We ran evGW0@r2SCAN on WTeO6 [P3] and found that its median energy of the optical transitions is 6.984 eV.
When Na2BaSiSe4 [No. 121] is calculated with DFT (PBEsol) (remark: without LO-TO splitting), the top optical phonon is 403 cm⁻¹.
When Hf2Ti6SiGe3 [No. 5] is calculated with PET-OMat-S (machine-learned potential), the shear modulus (Hill average) is 86.69 GPa, the Young's modulus (Hill average) is 212.7 GPa, the Poisson's ratio (Hill average) is 0.227, the longitudinal speed of sound in a polycrystal is 5.823 km/s, the transverse speed of sound in a polycrystal is 3.462 km/s and the elastic Debye temperature is 443.6 K.
We ran PBE+U on Tl2NiV3O8 [No. 166] and found that its energy of formation is -1.84 eV per atom.
We ran MS0 on TlGeBiI6 [P312] (on the lattice of CsGeBiI6) (remark: doubtful) and found that its mean electron mass is 0.40 electron masses.
We ran TASK on MgPb3S3Se [No. 160] and found that its mean electron mass is 0.31 electron masses.
When UCoSb2 [No. 129] is calculated with MS0 (remark: not the ground state), the density of states within about 0.2 eV of the Fermi level is 0.938 states/eV per atom, the spin polarisation near the Fermi level is 52.13 % and the largest spin moment on one atom is 1.395 μB.
When Fe5Pt4Ni [P4/mmm] is calculated with r2SCAN meta-GGA, the lowest optical phonon at the zone centre (negative if imaginary) is 41.97 cm⁻¹.
When NbCu7 [No. 225] is calculated with r2SCAN meta-GGA, the density of states within about 0.2 eV of the Fermi level is 0.442 states/eV per atom, the spin polarisation near the Fermi level is 37.20 % and the largest spin moment on one atom is 1.031 μB.
We ran DFT (PBEsol) on Ti2Au2AlGa [No. 115] and found that its energy of formation is -0.45 eV per atom.
When Zr3Ru2Si4 [No. 12] is calculated with r2SCAN meta-GGA, the density is 6.603 g/cm³, the mean distance to the nearest neighbour is 2.484 Å, the lattice constant a is 10.17 Å, the lattice constant b is 4.019 Å, the lattice constant c is 7.714 Å and the β of the conventional cell is 110.3 °.
We ran HSE06 hybrid DFT on rock salt cobalt monoxide [No. 225] (remark: not the ground state; doubtful: the run may have ended in a false, metastable or unconverged electronic or spin state) and found that its largest spin moment on one atom is 2.706 μB. In experiments on CoO (Fm-3m), the ordered moment is 3.8 μB (for Co, bulk).
We ran r2SCAN+rVV10 on CdGeSe [P3m1] (remark: doubtful: two programs disagree under rev-vdW-DF2) and found that its lattice constant c is 5.310 Å.
We ran TASK on Si2H7NS [No. 9] (-0.75% biaxial strain in the (001) plane) (remark: doubtful: the cells may differ in a second way, such as a distortion that only some of them made, so their differences needn't come from the stated change) and found that its mean electron mass is 0.80 electron masses.
We ran PET-OMAD-S (machine-learned potential) on AgZn5 [No. 65] (remark: without LO-TO splitting) and found that its top optical phonon is 198 cm⁻¹.
When TiMnRu2 [No. 123] is calculated with PBEsol+DMFT, the largest lasting moment of a d shell in the paramagnet is 3.142 μB and the largest instantaneous moment of a d shell is 3.411 μB.
When HgPbTe2 [No. 186] is calculated with DFT (PBEsol), the mean electron mass is 0.10 electron masses.
We ran MS-PBEl on Ge2H12B2N2 [No. 14] (remark: doubtful) and found that its hole mass (harmonic mean over directions) is 2.461 m_e.
We ran r2SCAN meta-GGA on BaFeSbO6 [No. 149] (spins alternating (10-10) planes) and found that its theoretical band gap is 1.56 eV.
We ran rev-vdW-DF2 on Sb3AsN12 [No. 160] (remark: doubtful: the gap is so narrow that the bands may be crossed or inverted) and found that its theoretical smallest direct gap is 0.296 eV.
When 87R-SiC [R3m] (+1.6% biaxial strain in the (0001) plane) is calculated with PET-OMAD-S+D3(BJ) (machine-learned potential), the volume is 10.5 Å³ per atom. In experiments on unstrained SiC (R3m), the volume is 10.34 Å³/atom (diffraction).
When CoNiSi2 [No. 31] (+3.6% shear strain between [010] and [001]) is calculated with r2SCAN meta-GGA, the mean distance to the nearest neighbour is 2.253 Å, the shortest distance from Co to its first shell of neighbours is 2.208 Å and the longest distance from Co to its first shell of neighbours is 2.385 Å.
When Ca2MoO5 [No. 5] is calculated with DFT (PBEsol), the volume is 14.8 Å³ per atom.
When Ta2WB6 [No. 166] (-2% uniaxial strain along [11-20]) is calculated with LAK, the density of states within about 0.2 eV of the Fermi level is 0.321 states/eV per atom.